First-principles data

Nb2NSe2 [P63mc]; r²SCAN+rVV10; volume 16.9 Å³ per atom
Ni<sub>17</sub>Cd<sub>6</sub>Sn<sub>3</sub> [P-3]; r2SCAN; volume 13.8 Å³ per atom
brucite (Mg(OH)<sub>2</sub>); r²SCAN+rVV10; density 2.47 g/cm³; energy above competing phases -21 meV/atom; cohesive energy 4.35 eV/atom; vs measured: density 2.368 g/cm³ (brucite, X-ray density), cohesive energy 2007 kJ/mol (standard enthalpy of atomization)
InRhO<sub>4</sub> [P2<sub>1</sub>/c]; r2SCAN; formation energy -1.12 eV per atom
Ba<sub>3</sub>SrGe<sub>2</sub>(10-10) [P-62m]; r2SCAN; surface energy 0.48 J/m²
LiSbO<sub>3</sub> [R3c]; r2SCAN; bulk modulus 151 GPa
wurtzite GeC(10-10) [P6<sub>3</sub>mc]; r²SCAN+rVV10; semilocal electron affinity 2.62 eV; semilocal ionisation energy 5.29 eV
ScInSe<sub>2</sub> [P6<sub>3</sub>/mmc]; the study of doping limits (r²SCAN+rVV10, against HSE06's band edges); p-type doping limit above the valence-band top -0.82 eV; n-type doping limit below the conduction-band bottom 0.60 eV
Mg<sub>2</sub>Ti<sub>3</sub>Pt<sub>23</sub> [P4/mmm]; r2SCAN; formation energy -0.61 eV per atom
Cu2ZnSnS4 [I-42m], temperature: 300; r2SCAN; lattice thermal conductivity in its best direction at 300 K by the Boltzmann equation in r2SCAN 10.02 W/(m K); mean lattice thermal conductivity with one isotope of each element at 300 K by the Boltzmann equation in r2SCAN 9.96 W/(m K); share of the heat-carrying phonons' scattering that is by four-phonon collisions at 300 K by the Boltzmann equation in r2SCAN 18.5 %; free path beyond which half of the heat is carried at 300 K by the Boltzmann equation in r2SCAN 188.5 nm; lattice thermal conductivity along a at 300 K by the Boltzmann equation in r2SCAN 10.02 W/(m K); lattice thermal conductivity along b at 300 K by the Boltzmann equation in r2SCAN 10.02 W/(m K); vs measured: thermal conductivity 3 W/(m K) (300 K, measured total conductivity of a poor electrical conductor)
NiFeTi<sub>2</sub>O<sub>6</sub> [P1]; r²SCAN+U; volume 10.4 Å³ per atom
AgFeMo<sub>2</sub>O<sub>8</sub>(001) [C2/c], on: cation; r²SCAN+U; adsorption energy of H2O on a metal or metalloid ion -0.93 eV; adsorption energy of NH3 on a metal or metalloid ion -1.29 eV; adsorption energy of H2O on a metal or metalloid ion less that of NH3 0.36 eV
Al<sub>2</sub>Te<sub>2</sub>S [Cc], Ge dopant on an Al site; the study of a defect in HSE06 (with r²SCAN+rVV10's lattice and size correction); Ge's donor level below the conduction-band bottom, by HSE06 1.52 eV; defect's acceptor level by HSE06, above the valence-band top 1.92 eV; defect's deepest level by HSE06, from the nearer band edge 1.52 eV
NaCu<sub>2</sub>Ta<sub>4</sub>O<sub>12</sub> [P-4m2]; r2SCAN; bulk modulus 193 GPa
Ti<sub>3</sub>Au<sub>2</sub>C<sub>2</sub> [P-3m1]; r2SCAN; volume 13.4 Å³ per atom
TaNi<sub>6</sub>Te<sub>2</sub> [Cmmm]; r2SCAN; volume 14.9 Å³ per atom